{"formula": "La2VWN4", "sg": "Pmma", "case": "2 + 2 superlattice", "xc": "r²SCAN", "mean density of states in a window of roughly ±0.4 eV centred on E_F [states/eV per atom]": 0.344}
{"formula": "ZrVTe₄", "sg": "P-3m1", "case": "(2+2) SL", "xc": "LDA", "mean density of states in a window of roughly ±0.4 eV centred on E_F [states/eV per atom]": 0.658, "spin polarisation near the Fermi level [%]": 48.38, "largest on-site spin moment [μ_B]": 1.288}
{"formula": "V₂Ru₄ZnSi", "sg": "P4/nmm", "case": "(2+2) SL", "xc": "TM", "mean density of states in a window of roughly ±0.4 eV centred on E_F [states/eV per atom]": 0.290}
{"formula": "Ti₂Pd₃Pt₃", "sg": "R-3m", "case": "(2+2) SL", "xc": "AM05", "remark": "doubtful: the average over energy may be far from the value at the Fermi level itself, and can even change the other way", "mean density of states in a window of roughly ±0.4 eV centred on E_F [states/eV per atom]": 0.727}
{"formula": "Sr₂CdSi", "sg": "Amm2", "xc": "WC", "mean density of states in a window of roughly ±0.4 eV centred on E_F [states/eV per atom]": 0.694}
{"formula": "D022 VNi₃", "sg": "I4/mmm", "xc": "BEEF-vdW", "mean density of states in a window of roughly ±0.4 eV centred on E_F [states/eV per atom]": 0.836}
{"formula": "CoNi", "sg": "P4/nmm", "xc": "LDA", "mean density of states in a window of roughly ±0.4 eV centred on E_F [states/eV per atom]": 1.263, "spin polarisation near the Fermi level [%]": -56.86, "largest on-site spin moment [μ_B]": 1.627, "expt.": "CoNi (alloy, Fm-3m): ordered moment = 1.8 μB (for Co, neutron diffuse scattering)"}
{"formula": "NbSeS", "sg": "R3m", "case": "(1+1) SL", "xc": "HSE12", "mean density of states in a window of roughly ±0.4 eV centred on E_F [states/eV per atom]": 0.582}